- orthorhombic NaBiHf2O6 [Imm2, no. 44], -2% [001] uniaxial strain: evGW0@PBEsol calculated band gap 4.19 eV
- tetragonal LaZr2Ir2 [I4/mmm, no. 139], P = 2 GPa: HSE06 lowest optical phonon at the zone centre (negative if imaginary) 77.72 cm⁻¹
- tetragonal CaAgAsO4 [I-4, no. 82]: r2SCAN bulk modulus 50 GPa
- SrGa3Al4 [P4/mmm]: r2SCAN+D4 volume 19.9 Å³ per atom
- Bi2Sb2SSeTe4 [Cm]: rVV10 volume 32.4 Å³ per atom
- monoclinic PbHfO3 (lead hafnate) [C2/m, no. 12]: BLYP volume 16.3 Å³ per atom [experiment: PbHfO3 (Pbam): volume 14.10 Å³/atom (100 K, diffraction)]
- trigonal CsScCdBr6 [P312, no. 149]: r2SCAN density 3.623 g/cm³, mean distance to the nearest neighbour 2.786 Å, lattice constant a 7.047 Å, lattice constant c 8.203 Å, mean distance from the Br site to its 2 nearest neighbours 2.724 Å
- cubic CrFe4Cu [F-43m, no. 216]: r2SCAN+rVV10 density of states within about 0.2 eV of the Fermi level 0.810 states/eV per atom, spin polarisation near the Fermi level -28.90 %, largest spin moment on one atom 3.341 μB
- monoclinic MgZn2CdSTe3 [Pm, no. 6]: PET-MAD-S 1.6+D3(BJ) (machine-learned potential) bulk modulus 48 GPa
- Ag2SrO2 [C2/c]: r2SCAN (remark: doubtful) static permittivity 25.9
- TaAu [P4/nmm], -2.4% uniaxial strain along [100]: r2SCAN lowest optical phonon at the zone centre (negative if imaginary) 44.75 cm⁻¹
- InGa5NPBi4 [Pmm2], on the lattice of InGa5NPSb4: r2SCAN mean distance to the nearest neighbour 2.329 Å, mean distance from the Bi site to its 4 nearest neighbours 2.695 Å
- tetragonal Nb2CrZn [P4/mmm, no. 123]: HSE06 density of states within about 0.2 eV of the Fermi level 0.301 states/eV per atom, shear modulus (Hill average) 64.64 GPa, Young's modulus (Hill average) 173.1 GPa, elastic constant C11 312.9 GPa, elastic constant C12 114.1 GPa, elastic constant C13 137.5 GPa
- monoclinic Cs3RbCu2P2 [Pm, no. 6]: r2SCAN lowest optical phonon at the zone centre (negative if imaginary) 35.58 cm⁻¹
- triclinic WHfTiO6 [P1, no. 1]: PET-OMat-S (machine-learned potential) shear modulus (Hill average) 13.27 GPa, Young's modulus (Hill average) 35.21 GPa, highest zone-centre vibration of the computed cell 911.3 cm⁻¹, energy of mixing from WTi2O6 and WHf2O6 in the C2 structure 10.73 meV/atom, Poisson's ratio (Hill average) 0.327, longitudinal speed of sound in a polycrystal 3.382 km/s
- Tl2Na2TiTe4 [C222]: LDA (remark: doubtful) hole mass (harmonic mean over directions) 1.106 m_e
- La2CdAl7 [P4mm]: PBEsol shear modulus (Hill average) 30.86 GPa, Young's modulus (Hill average) 81.09 GPa, elastic constant C11 94.29 GPa, elastic constant C12 51.02 GPa, elastic constant C13 63.92 GPa, elastic constant C33 116.4 GPa
- cubic barium fluoride [Fm-3m, no. 225], (110) plane strained biaxially by +1.6%, remaining dimensions unchanged: PET-OMat-S (machine-learned potential) energy relative to the unstrained cell 3.742 meV/atom, mean in-plane stress, positive in tension 1.767 GPa
- tetragonal Ga4SnSb2Se [I-42m, no. 121]: LDA energy of formation -0.18 eV per atom
- monoclinic InSbS4 [P2/m, no. 10]: SevenNet-l3i5+D3(BJ) (machine-learned potential) volume 21.7 Å³ per atom
- Ba2YPdO6 [Fm-3m]: vdW-DF3-opt1 volume 14.4 Å³ per atom
- RuRhPt2Al4 [P4mm]: r2SCAN density of states within about 0.2 eV of the Fermi level 0.272 states/eV per atom
- Hf2BC [Amm2]: HSE06 (remark: without LO-TO splitting) top optical phonon 567 cm⁻¹
- orthorhombic In2AlAs2N [Imm2, no. 44]: PET-OMat-S (machine-learned potential) shear modulus (Hill average) 22.57 GPa, Young's modulus (Hill average) 61.35 GPa, Poisson's ratio (Hill average) 0.359, Vickers hardness (empirical estimate) 3.408 GPa, longitudinal speed of sound in a polycrystal 4.396 km/s, transverse speed of sound in a polycrystal 2.061 km/s
- monoclinic GeTe2 (germanium ditelluride) [P21/c, no. 14], constrained to the SiTe2 lattice: r2SCAN+D3(BJ) lowest optical phonon at the zone centre (negative if imaginary) 32.78 cm⁻¹
- purple plague (AuAl2) [Fm-3m, no. 225], (001) biaxial strain, ε = -1.2%: r2SCAN (remark: without LO-TO splitting) top optical phonon 276 cm⁻¹
- trigonal K3NaMoWO8 [P3m1, no. 156], +1% [11-20] uniaxial strain: HSE06+BSE binding energy of the lowest direct exciton 3.230 eV, refractive index at 589 nm with excitons 1.728
- tetragonal CoRu3Sn8 [P422, no. 89]: MACE-MPA-0 (machine-learned potential) bulk modulus 117 GPa
- trigonal HfMoC [P31m, no. 157]: SCAN (remark: doubtful: it includes the strain energy of another functional's geometry) energy of formation -0.49 eV per atom
- tetragonal Ba2HfS2Se2 [I4/mmm, no. 139], (001) biaxial strain, ε = +2.4%: r2SCAN energy relative to the unstrained cell 13.44 meV/atom, mean in-plane stress, positive in tension 2.930 GPa
- cubic Nb6AlSn [Pm-3, no. 200]: PBEsol+DMFT largest lasting moment of a d shell in the paramagnet 0.163 μB, largest instantaneous moment of a d shell 1.744 μB, mass enhancement of the quasiparticles 1.131
- rhombohedral Gd2N [R-3m, no. 166]: HSE06 (remark: without LO-TO splitting) top optical phonon 364 cm⁻¹